Simulation summary

| crystal | space group | system | observed | functional | remark | static dielectric constant |
|---|---|---|---|---|---|---|
| CsGaPH | P3m1 | - | - | r2SCAN | - | 10.2 |
| GaAl$_{5}$P$_{5}$As | Cm | - | - | r2SCAN | - | 10.0 |
| CaSnF$_{6}$ | P312 | pressure: 4 GPa | - | PBEsol | - | 6.4 |
| delafossite CuAlO$_{2}$ | R$\bar{3}$m | (10$\bar{1}$0) biaxial strain, ε = +3% | unstrained CuAlO2 (R-3m): static permittivity = 5.5 (single crystal, along c, polarized infrared reflectance) | LDA | - | 9.9 |
| CdSnBr6 | R-3 | - | - | r2SCAN | - | 13.8 |
| wurtzite MgSe | - | - | - | PBEsol | - | 7.3 |
| 6H-SiC | P63mc | -0.5% biaxial strain in the (10-10) plane | unstrained SiC (6H, P63mc): static permittivity = 9.66 (300 K) | r2SCAN | - | 9.9 |
| rhombohedral PtHgF6 | No. 148 | - | - | PBEsol | - | 6.9 |
| KTlO$_{2}$ | R$\bar{3}$m | - | - | r2SCAN | - | 12.7 |
| BeHgZnTe3 | Imm2 | - | - | PBEsol | doubtful | 14.2 |
| FrScS$_{2}$ | P6$_{3}$/mmc | - | - | PBEsol | - | 15.9 |
| CaSiSeO$_{6}$ | P312 | - | - | PBEsol | - | 9.9 |
| Mg$_{2}$GaBiO$_{6}$ | R3 | (10$\bar{1}$0) biaxial strain, ε = -1.5% | - | PBEsol | - | 13.5 |
| YAgO$_{2}$ | C2/m | - | - | r2SCAN+D3(BJ)-ATM | - | 9.8 |
| Cd2Be2S3Se | R3m | -1.5% uniaxial strain along [1-100], other dimensions held | - | r2SCAN | - | 8.9 |
| InGaZnO$_{4}$ | R3m | - | - | PBEsol | doubtful | 11.5 |
| ordered NaBa$_{0.5}$Sr$_{0.5}$Sb | P$\bar{4}$m2 | - | - | N12 | doubtful | 11.6 |
| Ca4AsS2Cl | I4/mmm | - | - | r2SCAN+D3(BJ) | - | 11.5 |
| KAcTe2 | R-3m | - | - | PBEsol | - | 12.3 |
| ordered Ca$_{0.25}$Sr$_{0.75}$S | P4/mmm | - | - | PBEsol | - | 12.4 |
| ordered CsK$_{0.5}$Rb$_{0.5}$AuP | Pm | - | - | r2SCAN | doubtful | 13.0 |
| Ba2SrAl2MoO9 | P-3m1 | - | - | r2SCAN+D3(BJ)-ATM | - | 32.7 |
| K4IBrCl2F4 | Amm2 | -4.5% biaxial strain in the (001) plane | - | r2SCAN | - | 6.0 |
| Be$_{2}$Si$_{2}$BiSb$_{3}$ | C2 | - | - | PBEsol | doubtful | 15.4 |